{"compound": "Ba2Li2STeF2", "space_group": "P4mm", "method": "LDA", "V/N [Å3/atom]": 20.8}
{"compound": "Bi2Ir2O7 pyrochlore", "method": "PET-OMat-S (machine-learned potential)", "V/N [Å3/atom]": 12.9}
{"compound": "infinite-layer GdNiO2", "method": "AM05+U", "V/N [Å3/atom]": 11.6}
{"compound": "C6H2B2Cl2Se4", "space_group": "P-1", "system": "2 GPa", "method": "r2SCAN+D3(BJ)", "V/N [Å3/atom]": 16.6}
{"compound": "Mn2B2Ge", "space_group": "Cmmm", "method": "PBEsol", "V/N [Å3/atom]": 9.1}
{"compound": "Zr3S2Se2Te2", "space_group": "P3m1", "method": "rev-vdW-DF2", "V/N [Å3/atom]": 25.8}
{"compound": "XeF2", "space_group": "I4/mmm", "system": "at 8 GPa", "method": "HSE06+D3", "V/N [Å3/atom]": 16.6}
{"compound": "C16H12O2", "space_group": "P2_1/c", "method": "r2SCAN+D3(BJ)", "remark": "doubtful: the cell isn't fully relaxed", "V/N [Å3/atom]": 9.6, "lab value": "volume 9.80 Å³/atom (293 K, diffraction)"}
{"compound": "Co8NiAg", "space_group": "P3m1", "system": "(11-20) plane strained biaxially by +1%", "method": "PBEsol", "V/N [Å3/atom]": 11.2}
{"compound": "Ti3Ta2NbGe4", "space_group": "Amm2", "system": "(001) plane strained biaxially by +2%", "method": "PET-MAD-S 1.6 (machine-learned potential)", "V/N [Å3/atom]": 16.6}
{"compound": "Hf7NbC2N2", "space_group": "Pmm2", "method": "PBEsol", "V/N [Å3/atom]": 15.2}
{"compound": "LaYO3", "space_group": "R-3", "system": "3 GPa", "method": "AM05", "V/N [Å3/atom]": 15.5}
{"compound": "TiNi2Pt", "space_group": "P4/mmm", "system": "(001) plane strained biaxially by -3%", "method": "EAM (force field)", "V/N [Å3/atom]": 13.0}
{"compound": "wurtzite-stannite Cu2ZnGeSe4", "method": "rVV10", "V/N [Å3/atom]": 23.1, "lab value": "Cu2ZnGeSe4 (I-42m): volume 21.73 Å³/atom (diffraction)"}
{"compound": "Y2Pd3ZnSi4", "space_group": "P-4m2", "system": "(001) plane strained biaxially by +2%", "method": "r2SCAN+D3(BJ)", "V/N [Å3/atom]": 17.0}
{"compound": "BaSeP2O8", "space_group": "C2/m", "system": "(001) plane strained biaxially by -3%", "method": "PBEsol", "V/N [Å3/atom]": 13.3}
{"compound": "Nb4VRh5", "space_group": "P4/mmm", "method": "SevenNet-l3i5 (machine-learned potential)", "V/N [Å3/atom]": 15.6}
{"compound": "alpha-CO", "system": "1 GPa", "method": "vdW-DF2", "V/N [Å3/atom]": 18.2}
{"compound": "Y2Sc2InN5", "space_group": "C2/m", "method": "MACE-MPA-0 (machine-learned potential)", "V/N [Å3/atom]": 13.1}
{"compound": "Hg2Zn5S5Se2", "space_group": "R3m", "method": "PET-OMat-S (machine-learned potential)", "V/N [Å3/atom]": 23.0}
{"compound": "HgPb2Sn3Te5Se", "space_group": "Cm", "method": "PBEsol", "V/N [Å3/atom]": 30.5}
{"compound": "Cd3Mg3S2Se4", "space_group": "P3m1", "method": "PBEsol", "V/N [Å3/atom]": 26.0}
{"compound": "ordered GeS0.5Te0.5", "space_group": "R3m", "system": "(0001) plane strained biaxially by -1.5%", "method": "optB86b-vdW", "V/N [Å3/atom]": 23.5}
{"compound": "MgLa2TaO6", "space_group": "R-3", "system": "(11-20) plane strained biaxially by -3%", "method": "PBEsol", "V/N [Å3/atom]": 12.0}